Computed values

Compound  Space group  Case  Theory  Remark  Result  measured
LaAg2In  Fm-3m  -  r²SCAN  the lattice has imaginary phonons at 295 K in one or more functionals  cell length a 7.203 Å  a = 7.156 Å (diffraction)
(Zn, Zr)-codoped AlN in the rocksalt structure (16.7% and 16.7% of cation sites, respectively)  -  zero pressure, one Al$_{32}$Zn$_8$Zr$_8$N$_{48}$ SQS  GGA-PBEsol  not checked against measurements  cell length a 4.212 Å  -
rutile-phase TiO$_2$ containing 2 Sc in place of Ti and 2 Cl in place of O per 8 formula units  -  lowest arrangement found, stress-free, space group Imma, the ideal rutile cell's axes a ≤ b  r2SCAN+rVV10  not checked against measurements  a-axis length 4.799 Å; unit-cell dimension b 4.799 Å; cell length c 3.087 Å; formula-unit volume 35.32 Å3; largest deviation of α, β or γ from 90° 6.5 °  -
B3 AlSb  -  -  r²SCAN  -  cell length a 6.184 Å  a = 6.135 Å (zinc blende)
rock salt AlN with Ca on 12.5% of the cation sites and Si on 12.5% of the cation sites  -  stress-free, one quasi-random Al36Ca6Si6N48 cell  r²SCAN  not checked against measurements  cell length a 4.148 Å  -
anatase TiO2 with 1 Mg for Ti and 1 O vacancy in 12 formula units  -  lowest arrangement found, stress-free, space group P1, the ideal anatase cell's axes a ≤ b  r2SCAN+rVV10  not checked against measurements  a-axis length 3.740 Å; unit-cell dimension b 3.820 Å; cell length c 9.741 Å; formula-unit volume 34.80 Å3; largest deviation of α, β or γ from 90° 0.4 °  -
Be-substituted rocksalt MgO (1 Be_Mg per 16-f.u. cell)  -  (111) film at -1% biaxial strain, space group Cm, pseudocubic axes a ≤ b ≤ c  LDA  not checked against measurements  a-axis length 4.125 Å; unit-cell dimension b 4.125 Å; cell length c 4.135 Å; formula-unit volume 17.59 Å3; largest deviation of α, β or γ from 90° 0.7 °  -
perovskite SrTiO3 with 1 Mg for Ti and 2 La for Sr in 8 formula units  -  lowest arrangement found, stress-free, space group P1, pseudocubic axes a ≤ b ≤ c  GGA-PBEsol  not checked against measurements  a-axis length 3.890 Å; unit-cell dimension b 3.895 Å; cell length c 3.911 Å; formula-unit volume 59.26 Å3; average cation–anion–cation bond angle between linked octahedra 165.6 °; largest deviation of α, β or γ from 90° 0.2 °  -